DFT results

[hybrid DFT (HSE06)] Sc2GaAlN4 in I-4, +3% uniaxial strain along [110], other dimensions held: calculated band gap = 3.95 eV
[vdW-DF3-opt2] Al3 Ga1 O4 in C2, -2% equibiaxial strain in (001): hole eff. mass (directional harmonic avg.) = 1.088 m_e
[HSE03] Al1 Ni4 W1 in F4̄3m (remark: doubtful): largest on-site spin moment = 0.466 μ_B
[DFT-PBEsol] MgLu2HfO6 in R3: m_e* = 0.42 m_e
[DFT-PBEsol] Cu1 O6 Pt1 Sr3 in C2/c: volume per atom = 13.6 Å³/atom; vs expt.: volume = 13.75 Å³/atom (diffraction)
[Stillinger-Weber (force field)] Te1 Zn1 in P6₄22, (112̄0) in-plane biaxial strain of -3.6%, no out-of-plane cell relaxation (remark: doubtful: it relaxed to a cell whose proportions differ from the given one's by over 8%): E(ε) − E(0) = 68.42 meV/atom, mean in-plane normal stress in the tension-positive convention = -13.20 GPa
[DFT (LDA)] Si2 Ta2 Zr1 in P4/mbm (remark: doubtful: it includes the strain energy of another functional's geometry): E_form = -0.69 eV per atom
[DFT (r2SCAN)] Al1 Mg2 Sc1 in I4/mmm: volume per atom = 20.8 Å³/atom